Simulation summary

Crystal & Symmetry & System & Method & Remark & Result & lab value \\
\hline
Al$_{5}$As$_{2}$N$_{3}$ & Cm & - & DFT (r2SCAN) & - & volume per atom 14.4 Å³ per atom & - \\
AuGa$_{4}$PdSc$_{2}$ & Amm2 & - & DFT (PBEsol) & - & D(E) averaged from about 0.2 eV below to about 0.2 eV above E$_{F}$ 0.259 states/eV per atom & - \\
Co$_{2}$Ni$_{3}$ & Cmmm & at the lattice parameters of Rh$_{3}$Co$_{2}$ & DFT (r2SCAN) & - & magnetic moment 1.26 μ_B/atom & - \\
Ti4MnAu3 & P4/mmm & on the lattice of Ti4MnCu3 & r²SCAN+rVV10 & - & D(E) averaged from about 0.2 eV below to about 0.2 eV above E$_{F}$ 0.798 states/eV per atom; DOS spin polarization near E$_{F}$ 16.52 %; maximum spin magnetic moment on a single atom 0.894 Bohr magnetons & - \\
Sr2CuGa & R3m & - & DFT (r2SCAN) & - & formation energy from the elements -0.28 eV/atom & - \\
CaCs$_{2}$Mn$_{2}$Te$_{4}$ & C2/m & - & hybrid DFT (HSE06) & - & magnetic moment 0.00 μ_B/atom & - \\
L12 Rh$_{3}$Ti & - & (110) in-plane biaxial strain of +2.4% & DFT (r2SCAN) & - & mass per unit volume 10.23 g/cm^3; mean NN distance 2.667 Å; smallest first-neighbour distance of titanium 2.667 Å; d$_{max}$ from Ti to its first coordination shell 2.770 Å; ε$_{⊥}$ (normal to the (110) plane) -1.393 % & unstrained Rh3Ti (Pm-3m): density = 10.51 g/cm³ \\
C$_{6}$N$_{6}$O$_{3}$ & P2$_{1}$/c & under 4 GPa & r²SCAN+D3(BJ) & - & volume per atom 10.8 Å³ per atom & C6N6O3 (P21/c) at ambient pressure: volume = 13.90 Å³/atom (293 K, diffraction) \\
lithium lutetium fluoride & P2/c & - & DFT (PBEsol) & - & arithmetic mean of the Voigt and Reuss shear moduli 24.89 GPa; polycrystalline Young's modulus (Hill) 68.46 GPa; energy difference ΔE with respect to the I41/a phase 19.34 meV atom⁻¹; Hill-averaged Poisson ratio 0.375; longitudinal wave velocity of the polycrystalline aggregate 4.445 km s⁻¹ & - \\
AgAuS$_{2}$ & C2/m & (010) in-plane biaxial strain of +2.25% & PBEsol+D3(BJ) & - & volume per atom 19.0 Å³ per atom & - \\
Bi$_{3}$SeTe$_{5}$Tl$_{3}$ & Cm & - & DFT (PBEsol) & - & volume per atom 33.4 Å³ per atom & - \\
Y5NiS4 & I4/m & - & DFT (PBEsol) & - & elastic constant C$_{33}$ 192.3 GPa; elastic constant C$_{44}$ 35.91 GPa; Hill-averaged Poisson ratio 0.275; longitudinal wave velocity of the polycrystalline aggregate 5.606 km s⁻¹; aggregate shear-wave velocity V$_{S}$ 3.124 km s⁻¹; elastic Debye temperature θ$_{D}$ 378.1 K & - \\
rutile tin dioxide & P4$_{2}$/mnm & uniaxial strain ε = +0.8% along [110] & DFT-LDA & - & calculated E$_{g}$ 0.78 eV & unstrained SnO2 (rutile, P42/mnm): band gap = 3.8 eV (powder, UV-vis-NIR diffuse reflectance) \\
C$_{2}$N$_{5}$Ti$_{6}$Zr & Cm & - & PET-OMat-S (machine-learned potential) & - & volume per atom 10.2 Å³ per atom & - \\
Cu$_{7}$Rh$_{3}$ & Cm & - & hybrid DFT (HSE06) & doubtful: it includes the strain energy of another functional's geometry & formation energy from the elements 0.04 eV/atom & - \\
Co$_{4}$FeRe$_{3}$ & I4/mmm & - & PBEsol+DMFT & - & calculated E$_{g}$ 0.00 eV & - \\